Computed values

lead molybdenum sulfide Chevrel phase
functional: DFT-r2SCAN
remark: the magnetic order is undecided
maximum on-site magnetic moment: 0.12 Bohr magnetons
net magnetization: 0.06 T
magnitude of the spin polarisation of the Fermi-level density of states: 11 %
magnetic energy difference ΔE = E_other − EFM (lowest-energy other order): 1 meV per magnetic atom

Ca3CrN3H (space group P63/m)
functional: r2SCAN+rVV10
mass per unit volume: 3.21 g/cm³
energy relative to competing phases: -11 meV atom⁻¹
E_coh: 4.50 eV atom⁻¹

InO(NO3) (space group Pcca)
functional: r2SCAN+rVV10
net magnetization: 0.0 μB per atom

Nb3NiSi3 (niobium nickel silicide) (space group C2/m, No. 12)
functional: DFT-r2SCAN
mass per unit volume: 6.89 g/cm³
energy relative to competing phases: 42 meV atom⁻¹
E_coh: 6.11 eV atom⁻¹
DOS(EF): 0.49 per eV per atom

BaLuPt intermetallic (space group P4/nmm, No. 129)
functional: DFT-r2SCAN
mass per unit volume: 9.31 g/cm³
energy relative to competing phases: 56 meV atom⁻¹
E_coh: 4.88 eV atom⁻¹
DOS(EF): 1.28 per eV per atom

AlSnTaO6 (aluminum tin tantalum oxide) (space group P42nm, No. 102), ion: Mn4+
functional: a hybrid's calculation of manganese's light (HSE06 ΔSCF on r2SCAN+U's structure, scaled to measurement)
Mn⁴⁺ R-line energy: 1.84 eV

NV⁻ in diamond at (−0.4, −0.4, 0)% strain
functional: ΔSCF r2SCAN with Berry-phase dipoles
Stark dipole moment along z: 2.25 D

Ge: germanium with 2 O and 1 Si added, structure 3b9005
functional: DFT-r2SCAN
ΔE vs. initial structure: -2.08 eV

silicon containing 10^20.3 boron atoms per cm³ and grown at 1200 °C
functional: HSE (25% exact exchange in Si, 33% in Ge) defect energies in mass action
base-10 logarithm of the hole concentration per cm³: 20.30
dopant supersaturation: 0.357 eV

CsAu2Ge2 (cesium gold germanide) (space group I4/mmm, No. 139)
functional: DFT-PBE
net magnetization: 0.0 μB per atom

H in Ir containing 10000 ppm Ru at 480 °C and +0.75 GPa
functional: PBE with harmonic transition-state theory and trapping
remark: positive pressure is hydrostatic tension
log₁₀[Φ/(mol m⁻¹ s⁻¹ Pa^(−1/2))]: -16.17

TiGeO3 (space group R-3, No. 148)
functional: rev-vdW-DF2
formation energy from the elements: -2.4 eV atom⁻¹

InSe with 10% GaSe, doped with 10^17.6 cm⁻³ Cd, grown at 650 °C with anion share 0.9
functional: r2SCAN
base-10 logarithm of the hole concentration per cm³: 17.43
log10 dopant solubility [cm^-3]: 17.80
dopant supersaturation: -0.0468 eV

SmTc2B2 (samarium technetium boride) (space group Fddd, No. 70)
functional: DFT-r2SCAN
remark: 4f moments left out
maximum on-site magnetic moment: 0.36 Bohr magnetons
net magnetization: 0.16 T
magnitude of the spin polarisation of the Fermi-level density of states: 12 %
magnetic energy difference ΔE = E_other − EFM (lowest-energy other order): 10 meV per magnetic atom

F-Si(O)(O)-O-Si(O)-CH3 surface dimer strained by +1%
functional: DFT-PBE
sum of the strain and steric energies: 0.87 eV per dimer
ionisation energy: 4.82 eV

CdBr2 (space group R-3m)
functional: r2SCAN+rVV10
formation energy from the elements: -1.0 eV atom⁻¹
measured: CdBr2 (C19, R-3m): formation enthalpy = -316.2 kJ/mol (298.15 K)

B2 YIn (space group Pm-3m)
functional: DFT-r2SCAN
calculated band gap: 0.0 eV

Ba-doped Ga18In18N36 layer with a thickness of 8 nm
functional: drift-diffusion with HSE06 capture coefficients and radiative matrix elements
log₁₀ of the internal quantum efficiency at a current density of 10 A/cm²: -1.95 %

Cu on the Pd(100) seed (−2% strain, 6.2 ML/s deposition at 550 K)
functional: DFT-PBE
terrace diffusion barrier: 0.634 eV
step-down diffusion barrier: 0.487 eV

4H-SiC:Al ([Al] = 10^18.3 cm⁻³, growth temperature 1800 °C, anion share 1)
functional: HSE06 with charged-cell correction
acceptor energy level: 0.213 eV

W2O5Cl2 (space group C2/m, No. 12)
functional: r2SCAN+D4
formation energy from the elements: -2.0 eV atom⁻¹

lutetium oxyiodide (space group P4/nmm, No. 129)
functional: rev-vdW-DF2
net magnetization: 0.0 μB per atom

Al2O3: the α-Al2O3(0001) surface with 1 O and 3 H added, structure f67b8b
functional: DFT-r2SCAN
ΔE vs. initial structure: -0.99 eV

Y3Ni2PdTl3 intermetallic (space group P-62m, No. 189)
functional: DFT-r2SCAN
formation energy from the elements: -0.5 eV atom⁻¹

boron phosphide (space group P3m1, No. 156)
functional: DFT-r2SCAN
mass per unit volume: 2.97 g/cm³
energy relative to competing phases: -290 meV atom⁻¹
E_coh: 5.27 eV atom⁻¹
measured: BP (F-43m): cohesive energy = 229 kcal/mol, or 4.97 eV per atom (four-coordinate structure); BP (diamond-like, F-43m): density = 2.966 g/cm³

tin disulfide (space group R-3m, No. 166), (0001)-oriented surface
functional: HSE06, with the vacuum from r2SCAN+rVV10
ionization energy (HSE06): 7.22 eV
electron affinity χ of the lowest-energy surface calculated with HSE06: 5.06 eV
measured: SnS2 (P-3m1): ionisation energy = 6.54 eV, electron affinity = 4.2 eV

MgGa2Se4 (space group I-4)
functional: r2SCAN+rVV10
calculated band gap: 2.5 eV
measured: band gap = 2.96 eV (defect chalcopyrite-like, tetragonal, powder, 300 K, UV-Vis-NIR diffuse reflectance)

Rb2BaO2 (space group P-3m1)
functional: DFT-HSE06
calculated smallest direct band-gap energy Eg,dir: 2.83 eV

La2Ni3 intermetallic (space group Cmce, No. 64), H_i defect
functional: DFT-r2SCAN
H binding energy (one added atom): 0.50 eV
ΔV on adding one H atom: 2.7 Å3
change in the cell's net magnetic moment due to a single hydrogen interstitial: 0.00 Bohr magnetons

10^19.63 cm⁻³ Na-doped SnSe from growth at 700 °C and anion share 1
functional: r2SCAN
remark: in holes, at the solubility limit
base-10 logarithm of the doping limit per cm³: 20.68

TlGaF6 (thallium gallium fluoride) (space group Pmmm, No. 47)
functional: optB86b-vdW
mass per unit volume: 6.69 g/cm³
energy relative to competing phases: 68 meV atom⁻¹

SiO2: α-quartz with 1 C, 2 O and 1 H added, and 1 Si removed, in charge state +1, structure 089563
functional: PBEsol
ΔE vs. initial structure: 0.50 eV